First-principles data

SnS2 (I41/amd, tetragonal) by LAK -> computed largest eigenvalue gap in the neighborhood of the Fermi level 1.823 eV, computed occupied-unoccupied gap 1.823 eV [expt.: SnS2 (P-3m1): band gap 2.1 eV (n-type)]
beta-Ga2O3 by DD-r2SCANH -> computed largest eigenvalue gap in the neighborhood of the Fermi level 5.503 eV, computed occupied-unoccupied gap 5.503 eV [expt.: band gap 4.9 eV (direct)]
Ag3RbTe2 (P-1, triclinic), Co_Ag (next to 7 Ag and 3 Te), 1 in every 18 substituted by hybrid DFT (HSE06) -> computed largest eigenvalue gap in the neighborhood of the Fermi level 1.079 eV, computed occupied-unoccupied gap 1.079 eV, total spin magnetic moment of the cell 2 μB, largest single-site spin moment (m_max) 1.949 μB
AlIn4AgSe8 (P-42m, tetragonal), neutral V_Se (next to 1 Al and 2 In), 28 atoms/cell by HISS -> computed largest eigenvalue gap in the neighborhood of the Fermi level 1.595 eV, computed occupied-unoccupied gap 1.595 eV
stannite SnCdCu2S4 (I-42m, tetragonal) by CAM-B3LYP -> computed largest eigenvalue gap in the neighborhood of the Fermi level 3.818 eV, computed occupied-unoccupied gap 3.818 eV [expt.: band gap 1.38 eV (tetragonal)]
Al5Ga3As8 (Pm, monoclinic) by hybrid DFT (HSE06) -> computed largest eigenvalue gap in the neighborhood of the Fermi level 2.064 eV, computed occupied-unoccupied gap 2.064 eV
GaInO3 II, Be_Ga, 1 in every 6 substituted by DSH (remark: doubtful) -> computed largest eigenvalue gap in the neighborhood of the Fermi level 1.756 eV, computed occupied-unoccupied gap 1.756 eV, total spin magnetic moment of the cell 1 μB [expt.: undoped GaInO3 (β-Ga2O3 type, C2/m): band gap 3.3 eV (approximate)]
PdSeO3, sheet by HISS -> computed largest eigenvalue gap in the neighborhood of the Fermi level 3.370 eV, computed occupied-unoccupied gap 3.370 eV
Zn3HgS3Te (Cm, monoclinic), In_Hg, 1 in every 4 substituted by hybrid DFT (HSE06) (remark: doubtful) -> computed largest eigenvalue gap in the neighborhood of the Fermi level 0.328 eV
Zn6CdMgS8 (P-42m, tetragonal), neutral V_Zn (site 2 of 3), 32 atoms/cell by r2SCANh (remark: doubtful: the moment doesn't fit the electron count, so bands are partly filled on this k-mesh) -> computed largest eigenvalue gap in the neighborhood of the Fermi level 2.430 eV, computed occupied-unoccupied gap 0.000 eV, total spin magnetic moment of the cell 1.75 μB, largest single-site spin moment (m_max) 0.266 μB
Na2FeBr4 (Cmmm), Cl substituting for Br (5-fold site), 6.25% Cl by M06-SX (remark: doubtful: the run may have ended in a false, metastable or unconverged electronic or spin state) -> computed largest eigenvalue gap in the neighborhood of the Fermi level 4.133 eV, computed occupied-unoccupied gap 4.133 eV
moganite (SiO2) (C2/c, monoclinic) by DD-RSH-CAM -> computed largest eigenvalue gap in the neighborhood of the Fermi level 10.94 eV, computed occupied-unoccupied gap 10.94 eV [expt.: SiO2 (amorphous, fused silica): band gap 9.0 eV (298 K)]
Al3In3P2As4 (P3m1, trigonal), Ge_P (next to 4 Al), 1 in every 6 substituted by hybrid DFT (HSE06) (remark: doubtful: the k-mesh, or the interpolation on it, may be too coarse) -> computed largest eigenvalue gap in the neighborhood of the Fermi level 1.291 eV
HfGe2Si3N8 (R-3m, rhombohedral), Sn_Si, 1 in every 6 substituted by evGW0@r2SCAN -> computed largest eigenvalue gap in the neighborhood of the Fermi level 2.363 eV, computed occupied-unoccupied gap 2.363 eV
Al8As7Sb (Cm), neutral Al-on-As antisite (site 4 of 7), 32-atom cell by hybrid DFT (HSE06) (remark: doubtful: the moment doesn't fit the electron count, so bands are partly filled on this k-mesh) -> computed largest eigenvalue gap in the neighborhood of the Fermi level 0.696 eV, computed occupied-unoccupied gap 0.000 eV, total spin magnetic moment of the cell 1 μB, largest single-site spin moment (m_max) 0.087 μB
monoclinic In2Ge2O7, Y_In, 1 in every 6 substituted by evGW0@r2SCAN -> computed largest eigenvalue gap in the neighborhood of the Fermi level 4.415 eV, computed occupied-unoccupied gap 4.415 eV [expt.: undoped In2Ge2O7 (C2/m): band gap 4.43 eV]
HfS3 (P21/m, monoclinic), In_S (site 1 of 3), doped with 4.17% indium by hybrid DFT (HSE06) -> computed largest eigenvalue gap in the neighborhood of the Fermi level 0.251 eV, computed occupied-unoccupied gap 0.000 eV, largest single-site spin moment (m_max) 0.078 μB [expt.: undoped HfS3 (monoclinic P2_1/m, P21/m): band gap 2.45 eV (single crystal, UV-VIS absorption)]
CsAgO (I4/mmm) by hybrid DFT (HSE06) -> computed largest eigenvalue gap in the neighborhood of the Fermi level 2.732 eV, computed occupied-unoccupied gap 2.732 eV
KB2TaO6 (Pmn21, orthorhombic), S_O (site 2 of 4), 1 in every 24 substituted by DFT-PBEsol -> computed largest eigenvalue gap in the neighborhood of the Fermi level 2.902 eV, computed occupied-unoccupied gap 2.902 eV
orthorhombic FeSi2, W_Fe (site 1 of 2), doped with 6.25% tungsten by DFT-PBEsol (remark: doubtful) -> computed largest eigenvalue gap in the neighborhood of the Fermi level 0.341 eV [expt.: undoped FeSi2 (β, Cmce): band gap 0.85 eV (direct, approximate)]
Zn3CdMgO5 (Cm, monoclinic) by hybrid DFT (HSE06) -> computed largest eigenvalue gap in the neighborhood of the Fermi level 2.348 eV, computed occupied-unoccupied gap 2.348 eV
Mo2W2S5Te3 (P3m1, trigonal) by hybrid DFT (HSE06) -> computed largest eigenvalue gap in the neighborhood of the Fermi level 0.261 eV, computed occupied-unoccupied gap 0.261 eV
In7P4As3 (R3m, rhombohedral), Ga_In (site 1 of 7), 1 in every 21 substituted by hybrid DFT (HSE06) -> computed largest eigenvalue gap in the neighborhood of the Fermi level 0.881 eV, computed occupied-unoccupied gap 0.881 eV
Bi2Se3O10 (C2/c, monoclinic), As_Bi, 1 in every 4 substituted by hybrid DFT (HSE06) -> computed largest eigenvalue gap in the neighborhood of the Fermi level 5.153 eV, computed occupied-unoccupied gap 5.153 eV